At the mBEEF level, YHf2N3 (space group P-3m1, trigonal) (+2% uniaxial strain along [0001]) shows an atomic volume of 12.3 A^3/atom.

According to DFT (r2SCAN), PbZn4S3Se2 (space group C2/m, monoclinic) has an atomic volume of 19.9 A^3/atom.

At the MACE-MPA-0 (machine-learned potential) level, Ba3V2O8 (space group R-3m) (at 8 GPa) shows an atomic volume of 15.1 A^3/atom. Measurements on Ba3V2O8 (R-3m) at ambient pressure find a volume of 15.70 Å³/atom (diffraction).

At the DFT-PBEsol level, Y2Pt3NiAl2 (space group P3m1, trigonal) shows an atomic volume of 17.7 A^3/atom.

According to SCAN, Bi2O2Se (bismuth oxyselenide) (space group I4/mmm, tetragonal) has an atomic volume of 18.6 A^3/atom. Experimentally, it has a volume of 18.49 Å³/atom (diffraction).

According to hybrid DFT (HSE06), BeZnGe2As4 (space group I-4, tetragonal) (+1% uniaxial strain along [110]) has an atomic volume of 21.3 A^3/atom.

At the DFT-PBEsol level, In5Ga2P5As2 (space group R3m) (at 3 GPa) shows an atomic volume of 23.6 A^3/atom.

According to DFT-PBEsol, HgP2 (space group Pna21, orthorhombic) (+1.5% uniaxial strain along [001]) has an atomic volume of 22.7 A^3/atom.

According to DFT (r2SCAN), Ba2SeH2 (space group I4/mmm) (-0.5% biaxial strain in the (100) plane) has an atomic volume of 24.1 A^3/atom.

According to DFT-PBEsol, fluorite-type cobalt disilicide (-2% uniaxial strain along [111]) has an atomic volume of 12.4 A^3/atom. Experiment gives unstrained CoSi2 (Fm-3m) a volume of 12.87 Å³/atom (diffraction).

According to PET-MAD-S 1.6 (machine-learned potential), NbSiC2 (space group R3m, rhombohedral) has an atomic volume of 12.2 A^3/atom.

At the hybrid DFT (HSE06) level, Z-phase TaCrN (space group P4/nmm, tetragonal) (+1.5% biaxial strain in the (001) plane) shows an atomic volume of 11.1 A^3/atom.

According to PET-OMat-S (machine-learned potential), Zr2Co2Ni (space group Immm, orthorhombic) has an atomic volume of 15.1 A^3/atom.

According to DFT (r2SCAN), B2AsP (space group P3m1) (2 + 2 superlattice) has an atomic volume of 12.7 A^3/atom.

At the optB88-vdW level, LaRu2Si2N (space group I4/mmm) (-3% uniaxial strain along [110]) shows an atomic volume of 16.1 A^3/atom.

At the vdW-DF2 level, Y2HfP3 (space group I4/mmm, tetragonal) shows an atomic volume of 22.2 A^3/atom.